Simulation summary

CsNaMoCl6 in #149 (+1.2% biaxial strain in the (0001) plane) was studied in TASK (remark: doubtful: the run may have ended in a false, metastable or unconverged electronic or spin state), where its density of electronic states g(E) within roughly 0.2 eV on either side of the Fermi level equals 0.866 states/eV per atom, its spin polarisation near the Fermi level equals 100 % and its largest atomic spin magnetic moment equals 1.920 μB.

Within MS-B86bl, RhZnCu4 in #216 (on the lattice of RhAuCu4) is found to have a density of electronic states g(E) within roughly 0.2 eV on either side of the Fermi level of 0.467 states/eV per atom.

Within MS2, WIrTiAl in #216 is found to have a density of electronic states g(E) within roughly 0.2 eV on either side of the Fermi level of 0.896 states/eV per atom, an avg. Fermi velocity v_F of 3.328 10⁵ m/s, a spin polarisation near the Fermi level of -15.27 % and a largest atomic spin magnetic moment of 0.933 μB.

Within TM, ScCo3B2 in #191 (+1% uniaxial strain along [11-20]) is found to have a density of electronic states g(E) within roughly 0.2 eV on either side of the Fermi level of 0.532 states/eV per atom, an energy difference ΔE with respect to the unstrained lattice of 0.960 meV per atom and a stress along the uniaxial loading direction (positive for tension) of 2.974 GPa.

Within SCAN, Fe2AlSi in P4/mmm (-2.4% biaxial strain in the (100) plane) is found to have a density of electronic states g(E) within roughly 0.2 eV on either side of the Fermi level of 0.718 states/eV per atom, an avg. Fermi velocity v_F of 3.068 10⁵ m/s, an energy difference ΔE with respect to the unstrained lattice of 23.34 meV per atom and a mean in-plane normal stress in the tension-positive convention of -14.99 GPa.

tantalum diselenide (TaSe2) in #194 was studied in DFT (PBEsol), where its density of electronic states g(E) within roughly 0.2 eV on either side of the Fermi level equals 0.519 states/eV per atom, its direction-averaged Drude plasma frequency equals 4.176 eV, its ħω_p,ab equals 4.865 eV, its intraband plasma frequency ω_p (E ∥ c) equals 2.229 eV, its mean ρ_0 × λ over crystal directions equals 16.10 10⁻¹⁶ Ω m² and its resistivity–mean free path product in the basal plane equals 12.36 10⁻¹⁶ Ω m². Measurements on it find a plasma energy of 0.746 eV (along c, from the spectral weight below 2,000 cm⁻¹, by infrared reflectivity, on a single crystal) and a plasma energy of 0.746 eV (single crystal, along c, polarised reflectivity).

Within DFT-LDA, Ti2Pt2Au2InAl in #115 is found to have a density of electronic states g(E) within roughly 0.2 eV on either side of the Fermi level of 0.593 states/eV per atom.

YHfGa6 in #123 was studied in SOGGA (remark: doubtful), where its density of electronic states g(E) within roughly 0.2 eV on either side of the Fermi level equals 0.258 states/eV per atom.

Within OFR2, Zr2SSe2Te in P3m1 is found to have a density of electronic states g(E) within roughly 0.2 eV on either side of the Fermi level of 0.210 states/eV per atom.

TiMoAl in #194 (on the lattice of TiNbAl) was studied in DFT-LDA, where its density of electronic states g(E) within roughly 0.2 eV on either side of the Fermi level equals 0.609 states/eV per atom.

Hf2ScN in #194 was studied in WC, where its density of electronic states g(E) within roughly 0.2 eV on either side of the Fermi level equals 1.031 states/eV per atom.

Rh2Fe3 in #139 was studied in WC, where its density of electronic states g(E) within roughly 0.2 eV on either side of the Fermi level equals 0.863 states/eV per atom, its spin polarisation near the Fermi level equals -68.97 % and its largest atomic spin magnetic moment equals 3.163 μB.

Within HISS+SOC, Y3AsTe2 in #164 (+0.75% biaxial strain in the (0001) plane) is found to have a density of electronic states g(E) within roughly 0.2 eV on either side of the Fermi level of 0.381 states/eV per atom, an energy difference ΔE with respect to the unstrained lattice of 1.039 meV per atom and a mean in-plane normal stress in the tension-positive convention of 0.807 GPa.

Within DFT (PBEsol), VNiSi in #74 (on the lattice of NbNiSi) is found to have a density of electronic states g(E) within roughly 0.2 eV on either side of the Fermi level of 0.925 states/eV per atom, a direction-averaged Drude plasma frequency of 2.901 eV and a mean ρ_0 × λ over crystal directions of 13.90 10⁻¹⁶ Ω m².

Zr6AlN in #148 was studied in r2SCAN meta-GGA, where its density of electronic states g(E) within roughly 0.2 eV on either side of the Fermi level equals 0.847 states/eV per atom.

Within OFR2, V2WMo in Fm-3m is found to have a density of electronic states g(E) within roughly 0.2 eV on either side of the Fermi level of 0.786 states/eV per atom and an avg. Fermi velocity v_F of 5.807 10⁵ m/s.